| Formula | Space group | Case | Functional | Volume [A^3/atom] | expt. |
|---|---|---|---|---|---|
| Ag-In-Au compound AgInAu | Ima2 | - | LDA | 18.6 | - |
| calcium iron silver oxide Ca$_{2}$FeAgO$_{6}$ | R$\bar{3}$ | - | r²SCAN | 11.4 | - |
| Bi$_{3}$AsSe$_{6}$ | R3m | - | r2SCAN+D3(BJ) | 27.4 | - |
| SbSO | I4/mmm | +1% axial strain in the [110] direction | r²SCAN | 17.6 | - |
| sphalerite-type CdSe | - | - | PBEsol | 28.2 | CdSe (P63mc): volume = 28.05 Å³/atom (diffraction) |
| ordered Hf$_{0.25}$Zr$_{0.75}$B | Cm | - | r2SCAN+SOC | 13.4 | - |
| LaBiO$_{2}$S | I4mm | - | r²SCAN | 18.7 | - |
| cesium silver gold telluride Cs$_{2}$AgAuTe$_{2}$ | P$\bar{6}$m2 | -1% axial strain in the [0001] direction | LDA | 34.0 | - |
| Nb$_{6}$CN$_{2}$ | P$\bar{3}$1m | - | HISS+SOC | 13.3 | - |
| Ti-Pt-Cu-Al compound TiPtCuAl | F$\bar{4}$3m | - | PBEsol | 14.1 | - |
| CaCP$_{2}$ | R$\bar{3}$m | - | LDA | 25.3 | - |
| gallium aluminum phosphide GaAl$_{5}$P$_{6}$ | P$\bar{4}$m2 | 2 GPa | PBEsol | 20.0 | - |